- Ir4Fe (R-3m): MACE-MPA-0 (machine-learned potential) stiffness matrix element C44 144.8 GPa, Poisson's ratio from the Hill-averaged bulk and shear moduli 0.282, polycrystalline longitudinal sound velocity 5.439 km s⁻¹, v_t (polycrystal) 2.995 km s⁻¹, elastic-constant Debye temperature T_D 411.9 K
- K2ZrTiO6 (Cm, no. 8): DFT (PBEsol) electron effective mass 1.40 m0
- La3Au3AsP2H3 (R3, no. 146): HSEsol computed minimum direct energy gap 0.742 eV
- In3GaP2Sb2 (Pm): r2SCAN meta-GGA cell length a 7.489 Å, lattice constant b 4.321 Å, c lattice constant 7.564 Å, volumetric mass density 5.175 g cm⁻³, mean nearest-neighbour distance 2.587 Å, angle β between the conventional lattice vectors a and c 109.4 deg
- CdCoAl4O8 (F-43m, no. 216): LDA+U total magnetic moment per atom 0.21 μ_B/atom
- Fe7Pd9 (I4/mmm, no. 139), +1% biaxial strain in the (110) plane, other dimensions held: MEAM (force field) (remark: not the ground state; doubtful: it relaxed to a cell whose proportions differ from the given one's by over 8%) strain energy per atom 3.009 meV/atom, half-trace of the in-plane stress tensor (compression negative) 3.397 GPa
- Ni4AgCu (Amm2, no. 38): PET-OMat-S (machine-learned potential) (remark: without LO-TO splitting) highest-frequency Γ mode without LO–TO splitting 264 cm-1
- YCu (Cmcm, no. 63): DFT (PBEsol) v_t (polycrystal) 1.749 km s⁻¹, elastic-constant Debye temperature T_D 214.0 K [expt.: YCu (Pnma): Debye temperature 260 K (calorimetric, calorimetry 2-80 K)]
- RbMg4Sb3 (P4/mmm), +1% uniaxial strain along [001]: r2SCAN+D4 volume 31.1 Å3/atom
- Ru3Ni2Al5 (P2/m, no. 10), -0.75% biaxial strain in the (001) plane: r2SCAN meta-GGA D(E) averaged from about 0.2 eV below to about 0.2 eV above E_F 0.210 states/eV per atom, strain energy per atom 1.807 meV/atom, half-trace of the in-plane stress tensor (compression negative) -2.957 GPa
- Sn5C4Si3 (P3m1, no. 156): r2SCAN meta-GGA D(E) averaged from about 0.4 eV below to about 0.4 eV above E_F 0.265 states/eV per atom
- TaMo6 (Fmmm, no. 69): HSEsol volume 15.5 Å3/atom
- AuAg4CuSn4 (Pm, no. 6), +2% biaxial strain in the (001) plane, other dimensions held: DFT (PBEsol) mean nearest-neighbour distance 2.795 Å, minimum distance from Au to its nearest neighbors 2.772 Å, longest center-to-vertex distance in the Au coordination polyhedron 3.182 Å
- tetragonal CsAuBr3 perovskite (I4/mmm, no. 139), -2.4% biaxial strain in the (001) plane, other dimensions held: r2SCAN meta-GGA mean nearest-neighbour distance 2.747 Å, minimum distance from Au to its nearest neighbors 2.462 Å, longest center-to-vertex distance in the Au coordination polyhedron 2.485 Å
- NaSnCl3 (Cm, no. 8): DFT (PBEsol) mean bond length between the Na site and its 5 nearest neighbours 2.812 Å
- InGa3Al4N8 (P3m1), +1.5% uniaxial strain along [0001]: PET-MAD-S 1.6 (machine-learned potential) volume 11.5 Å3/atom
- As2Se3S (Cm, no. 8), on the lattice of Sb2Se3S: RS-DDH computed minimum direct energy gap 0.988 eV
- CaZnSe2 (I-42d): HSE06@PBE computed band gap 2.57 eV
- Sc4AsTe4 (I4/m, no. 87): PET-OMat-S (machine-learned potential) volume 27.0 Å3/atom
- MnPtGa2 (P4/mmm, no. 123): DFT (PBEsol) (remark: not the ground state) compression modulus 156 GPa
- Zr3Pt2NiGe3 (P3m1), +1% biaxial strain in the (11-20) plane, other dimensions held: r2SCAN meta-GGA computed minimum direct energy gap 1.452 eV
- Sc4Ir3 (R-3m, no. 166), +1% uniaxial strain along [11-20]: SCAN+rVV10 computed band gap 0.00 eV
- C3H8ClNO4 (P21/c, no. 14), at 1 GPa: r2SCAN+D3(BJ) volume 8.5 Å3/atom [expt.: C3H8ClNO4 (P21/c) at ambient pressure: volume 9.71 Å³/atom (293 K, diffraction)]
- Pb2HgSnTeSe3 (Pm), at 3 GPa: r2SCAN meta-GGA cell length a 7.490 Å, lattice constant b 4.217 Å, c lattice constant 7.457 Å, volumetric mass density 8.319 g cm⁻³, mean nearest-neighbour distance 2.902 Å, minimum distance from Te to its nearest neighbors 2.941 Å
- orthorhombic-I HfO2 (Pbca, no. 61), +1.5% shear strain between [001] and [010]: DFT (PBEsol) computed minimum direct energy gap 4.473 eV [expt.: unstrained HfO2 (phase not stated): smallest direct gap 5.9 eV]
- Pb2Mg2SSe3 (P3m1, no. 156): PET-OMAD-S (machine-learned potential) volume 30.4 Å3/atom
- ScZrFeGe2 (C2/m): HSE06 hybrid DFT formation energy from the elements -0.49 eV per atom
- SnGeO3 (R-3, no. 148), +2% uniaxial strain along [11-20]: HSE06 hybrid DFT computed band gap 2.79 eV
- CsNa2As (R3m, no. 160): DFT (PBEsol) volume 36.1 Å3/atom
- TiNiAl3 (P3m1, no. 156): DFT (PBEsol) D(E) averaged from about 0.2 eV below to about 0.2 eV above E_F 0.706 states/eV per atom
- TiAsS4 (P2/m, no. 10): r2SCAN+D3(BJ) D(E) averaged from about 0.2 eV below to about 0.2 eV above E_F 0.327 states/eV per atom
- FeMn5 (P4/mmm, no. 123): DFT (PBEsol) (remark: doubtful) volume 10.5 Å3/atom